{"formula": "In3GaN4", "sg": "P3m1", "xc": "GGA-PBE", "heat of formation [eV per atom]": 0.00}
{"formula": "Ba2TiSnO6", "sg": "P4/mmm", "case": "-1% equibiaxial strain in (001)", "xc": "BLYP", "strain energy [meV atom⁻¹]": 2.327, "mean biaxial stress (tension positive) [GPa]": -2.668}
{"formula": "orthorhombic CsPbBr3", "case": "+2% [100] uniaxial strain, lateral dimensions fixed", "xc": "r2SCAN+rVV10", "m_h* (harmonic average over directions) [m0]": 1.611, "experimental value": "unstrained CsPbBr3 (Pnma): hole mass 0.24 m_e (single crystal, angle-resolved photoelectron spectroscopy)"}
{"formula": "Ba3HfSn2O9", "sg": "P4/mmm", "xc": "PW91", "remark": "doubtful", "m_h* (harmonic average over directions) [m0]": 1.473}
{"formula": "InAl", "sg": "Cmmm", "xc": "LDA", "D(E) averaged from about 0.2 eV below to about 0.2 eV above E_F [states/eV per atom]": 0.445, "avg. Fermi velocity v_F [10⁵ m/s]": 14.80}
{"formula": "Ge2As2Te5", "sg": "P-3m1", "case": "under uniaxial strain of +2% in the [11-20] direction", "xc": "GLLB-SC", "m_h* (harmonic average over directions) [m0]": 0.127}
{"formula": "half-Heusler ScNiBi", "sg": "F-43m", "xc": "LDA", "shear modulus (VRH average) [GPa]": 60.75, "Young's modulus (Voigt–Reuss–Hill average) [GPa]": 154.0, "C11 [GPa]": 204.6, "C12 [GPa]": 63.56, "C44 [GPa]": 54.97}
{"formula": "cubic Laves phase TiCo2", "xc": "LDA (VWN)", "magnetization M [μB per atom]": 0.00}